Pm₄Lu₂O₉ (C2/m); DFT-HSE06 (remark: 4f levels left out); calculated band gap 5.08 eV
YCo2NiZn2 (P6/mmm); DFT-r2SCAN; volumetric mass density 7.42 g cm⁻³; ΔE vs. competing phases 90 meV per atom; E_coh 3.73 eV atom⁻¹; DOS(EF) 0.55 per eV per atom
CsClF (I4/mcm); DFT-r2SCAN; formation energy -1.93 eV atom⁻¹
LiThI₄ (P-1); r2SCAN+rVV10; weight loss as iodine in the first decomposition step 17.0 %
SrHf(BO3)2 (R-3), element: Sr; PBEsol, harmonic; softest optical mode frequency at q = 0 in GGA-PBEsol (negative if unstable) 108 1/cm; highest Γ-point phonon frequency without LO-TO splitting (PBEsol) 1238 1/cm; lowest phonon frequency at cell-doubling q-points (PBEsol, negative if imaginary) 32 1/cm; PBEsol frequency of the most unstable phonon mode (negative, or 0 if no mode is unstable) 0 1/cm; highest phonon frequency calculated with PBEsol 1378 1/cm; average phonon frequency (PBEsol) 493 1/cm
BaSrVO₄ (Cmcm); r2SCAN+U; net magnetization 0.00 μ_B/atom
Na5FeO3 (Ama2); DFT-r2SCAN; largest atomic magnetic moment 2.51 μ_B; volume magnetization μ0M 0.00 T; energy gain of the FM state over the most stable alternative spin configuration -6 meV per magnetic atom
Fe₂WO₆ (I4/mmm); DFT-PBE; volume 29.9 A^3/atom; vs experiment: Fe2WO6 (Pbcn): volume = 10.59 Å³/atom (diffraction)
hexagonal barium zirconium selenide (P6₃/mmc); DFT-r2SCAN; volume 29.0 A^3/atom
AlNb₃O₆ (R-3); DFT-r2SCAN; formation energy -2.71 eV atom⁻¹
Ba₂HfReO₆ (P4/mmm); DFT-r2SCAN; net magnetization 0.00 μ_B/atom
titanium(III) oxychloride (Pmmn); r2SCAN+U; volume 17.9 A^3/atom; vs experiment: volume = 17.14 Å³/atom (diffraction)